Calculated properties

Cs2CdS2 [Ibam, No. 72], biaxial ε∥ = -0.8%, (010) plane / GGA-PBEsol / lowest optical phonon at the zone centre (negative if imaginary) 41.21 cm⁻¹ / mean electronic relative permittivity 4.226 / long-wavelength refractive index (mean over directions) 2.056
MgHgSe2 [Pmn2_1, No. 31] / LAK / calculated smallest direct gap 1.209 eV
InGaAl2O6 [R-3, No. 148], -0.5% uniaxial strain parallel to [0001] / r²SCAN (remark: without LO-TO splitting) / top optical phonon 715 cm-1
MnGa [Cmcm, No. 63], applied [100]–[010] shear of +2.4% / r²SCAN / density of states within about 0.2 eV of the Fermi level 0.539 states/eV per atom / mean Fermi velocity 5.177 10⁵ m/s / spin polarisation near the Fermi level -47.05 % / largest spin moment on one atom 3.565 μB / energy relative to the unstrained cell 0.925 meV/atom / shear stress 0.832 GPa
HfTe [P-6m2, No. 187], pressure: 8 GPa / HSE / calculated band gap 0.00 eV
BaScAl [P4/nmm, No. 129] / HSE / elastic constant C33 42.73 GPa / elastic constant C44 14.66 GPa / Poisson's ratio (Hill average) 0.242 / longitudinal speed of sound in a polycrystal 4.046 km/s / transverse speed of sound in a polycrystal 2.361 km/s / elastic Debye temperature 242.2 K
BaMgAg2In [I-4m2] / GGA-PBEsol / elastic constant C33 66.41 GPa / elastic constant C44 20.85 GPa / Drude plasma energy (mean over directions) 4.788 eV / Drude plasma energy (in the basal plane) 5.188 eV / Drude plasma energy (along c) 3.868 eV / resistivity times mean free path, ρλ (mean over directions) 15.30 10⁻¹⁶ Ω m²
MnFe2Co3 [P4/mmm, No. 123] / GGA-PBEsol / energy of formation -0.01 eV/atom
MgYZn4 [Immm, No. 71] / HSE / density of states within about 0.2 eV of the Fermi level 0.350 states/eV per atom
Sr4CdO5 [I4/mmm] / MACE-MPA-0 (machine-learned potential) / volume 16.8 Å³/atom
Li2BaHfO4 [I-42m, No. 121] / PBEsol+U / lowest optical phonon at the zone centre (negative if imaginary) 129.3 cm⁻¹ / mean electronic relative permittivity 3.689 / long-wavelength refractive index (mean over directions) 1.921 / birefringence (extraordinary less ordinary index) 0.047
Sr2CuO3 [Immm], +2% uniaxial strain along [001] / HISS / calculated band gap 0.00 eV; vs experimental value: unstrained Sr2CuO3 (Immm): optical gap 1.5 eV (roughly, the absorption edge, at an unstated temperature)
Zr3SnO8 [P-43m, No. 215] / PBE0 / calculated smallest direct gap 6.592 eV
hexagonal molybdenum phosphide / GGA-PBEsol / phonon-limited resistivity at 300 K 10.2 μΩ cm
NaY2AgSe4 [P2/m, No. 10] / HSE / volume 24.9 Å³/atom
MoZnAl2 [I-4m2, No. 119] / HISS / lowest optical phonon at the zone centre (negative if imaginary) 167.1 cm⁻¹
TiMoGe [Pmm2, No. 25] / GGA-PBEsol (remark: without LO-TO splitting) / top optical phonon 322 cm-1
Ba2TaO4 [I4/mmm, No. 139], pressure: 2 GPa / HSE / density of states within about 0.2 eV of the Fermi level 0.236 states/eV per atom
Mg5S4Te [I-4m2, No. 119], biaxial ε∥ = +0.75%, (001) plane / HSE / lowest optical phonon at the zone centre (negative if imaginary) 54.81 cm⁻¹
HfNb3Se6 [R-3, No. 148] / GGA-PBEsol / elastic constant C13 37.22 GPa / elastic constant C33 128.5 GPa / elastic constant C44 48.41 GPa / Poisson's ratio (Hill average) 0.217 / longitudinal speed of sound in a polycrystal 3.996 km/s / transverse speed of sound in a polycrystal 2.402 km/s
MnTaGaC [P-3m1, No. 164] / HSE / density of states within about 0.2 eV of the Fermi level 0.288 states/eV per atom / spin polarisation near the Fermi level 8.61 % / largest spin moment on one atom 3.368 μB
MgZrTiO5 [Cmc2_1, No. 36], pressure: 8 GPa / HISS / calculated band gap 5.93 eV
Al2Se2S [Cm, No. 8] / r2SCAN+D4 (remark: doubtful) / hole mass (harmonic mean over directions) 1.171 m_e
GaInS2 [R-3m, No. 166] / HSE (remark: without LO-TO splitting) / top optical phonon 305 cm-1
TaMoAu2 [Pmmm, No. 47] / HSE (remark: doubtful: it includes the strain energy of another functional's geometry) / energy of formation 0.16 eV/atom
MgLaPd2Ga [I-4m2, No. 119] / r²SCAN / phonon-limited resistivity at 300 K 27.8 μΩ cm
CaAl2S4 (calcium thioaluminate) [R-3m, No. 166] / PBEsol+D3(BJ) / calculated smallest direct gap 1.718 eV; vs experimental value: CaAl2S4 (Fddd): band gap 4.83 eV (single crystal, 13 K, optical absorption)
Mg5ZnSe [P4/mmm, No. 123] / r²SCAN / density of states within about 0.2 eV of the Fermi level 0.336 states/eV per atom
TiCoCuSn [F-43m, No. 216] / PET-OMat-S (machine-learned potential) / energy of formation -0.25 eV/atom
Pb2SiGe3 [Cm], at 6 GPa / HSE / calculated band gap 0.00 eV
SbTaO4 [I41/a] / MACE-MPA-0+D3(BJ) (machine-learned potential) (remark: without LO-TO splitting) / top optical phonon 744 cm-1
Ag2SiSe3 [Cmc2_1, No. 36] / HSE / volume 25.1 Å³/atom